Calculated properties

- C20H10N2 (P-1, triclinic), at 4.5 GPa: rVV10 (remark: doubtful: the cell isn't fully relaxed) volume 8 Å³ per atom [experiment: C20H10N2 (P-1) at ambient pressure: volume = 10.24 Å³/atom (100 K, diffraction)]
- LaTaN2O (Fmmm), +0.5% biaxial strain in the (100) plane: r2SCAN volume 13 Å³ per atom